First-principles data

Compound; Symmetry; Case; Functional; Remark; Result; lab value
ordered Cd0.5Zn0.5SnO3; P-1; -; r²SCAN; -; "modulus of rigidity (G) 49 GPa; Young's modulus 132 GPa"; -
SnNbS2; R-3m; (01-12) slab; r²SCAN+rVV10; -; work function φ 4.79 eV; -
CuMg2AlTe4; I-4; -; derived from HSE06, and from the study of doping limits (r²SCAN+rVV10, against HSE06's band edges); -; energy difference between the n-type and p-type doping limits 0.81 eV; -
ZnHfN2; P3m1; -; HSEsol; -; "computed Eg (direct) 3.81 eV; density ρ 9.55 g/cm3; energy relative to the most stable decomposition products -72 meV per atom"; -
HgZn17PdTe18; Pmn2_1; (010) slab; the study of adsorption in HSE06+D4 (starting from r²SCAN's structures); -; "E_ads(O) from HSE06+D4 2.07 eV; E_ads(S) from HSE06+D4 0.36 eV; oxygen adsorption energy minus sulfur adsorption energy using HSE06 with the D4 dispersion correction 1.71 eV"; -
Ca5Pd24Ag3; Cmm2; -; r²SCAN; -; volume per atom 16.4 Å³ per atom; -
NaBiS2; C2/c; -; HSE06 with spin-orbit coupling; -; computed energy band gap 0.36 eV; NaBiS2 (alloy, Fm-3m): band gap = 1.4 eV (nanostructure, optical absorption)
Sc9Os6Te2; P4mm; -; r²SCAN; -; heat of formation -0.58 eV atom⁻¹; -
Ag2ZrO3; C2/m; -; r²SCAN; -; net magnetic moment μ 0.00 μ_B/atom; -
CaFe16Ge7O32; Cm; -; r²SCAN+U; -; "density ρ 5.30 g/cm3; energy relative to the most stable decomposition products 30 meV per atom; density of states at the Fermi energy 0.19 per eV per atom"; -
Ca2Bi12Se7S14; R-3; (0001) slab; r²SCAN; -; r²SCAN adsorption energy E_ads of molecularly adsorbed H2O -0.32 eV; -
Na2Ca11Mg21Pt2O36; Cm; -; PBE0; -; heat of formation -2.58 eV atom⁻¹; -
Ti2Nb4N3I2Cl4; C2/m; (001) slab; r²SCAN+D4; -; surface energy σ 0.10 J/m^2; -
NaTi6O12; C2/m; -; r²SCAN; the magnetic order is undecided; "highest magnetic moment on any atom 0.15 μ_B; magnetization 0.05 T; modulus of the electron spin polarization P(EF) 94 %; energy by which FM order is favored over the best competing order 3 meV per magnetic atom"; -
NaSrTaSiO6; F-43m; -; HSE; -; computed Eg (direct) 4.88 eV; -
W2ReRh3; Pmma; -; r²SCAN; -; "net transport spin polarization along the majority-spin direction 0.00 %; minimum plasma frequency over all directions 5.12 eV; maximum directional plasma frequency ωp,max 5.99 eV; product of bulk resistivity and electron mean free path 9.1 10⁻¹⁶ Ω m²; resistivity times electron mean free path along the axis where the product is smallest 7.9 10⁻¹⁶ Ω m²; highest ρλ among the transport axes 11.1 10⁻¹⁶ Ω m²"; -
Mn(SO4)(SeO3); P-3; -; r²SCAN+rVV10; -; B0 37 GPa; -
Ca2Pt; Fm-3m; -; r²SCAN; -; volume per atom 27.8 Å³ per atom; -
BaV2O6; Pbcn; -; r²SCAN; -; energy relative to the most stable decomposition products 57 meV per atom; -
RbGaO2; Pbca; N replacing O (N_O); the study of a defect (r²SCAN, along one configuration coordinate); -; HR factor of the defect 16.4; -
Mn9Si2B8; Immm; -; r²SCAN; -; computed energy band gap 0.00 eV; -
BaGa2Si2Se8; P422; -; r²SCAN+rVV10; -; heat of formation -0.88 eV atom⁻¹; -
TiWO5; C2/m; -; r²SCAN+U; -; "density ρ 5.69 g/cm3; energy relative to the most stable decomposition products 71 meV per atom"; -
Cs2Hg; P4_2/mnm; -; r²SCAN; -; "density ρ 3.34 g/cm3; energy relative to the most stable decomposition products 53 meV per atom; atomization energy per atom 0.72 eV atom⁻¹; density of states at the Fermi energy 0.66 per eV per atom"; -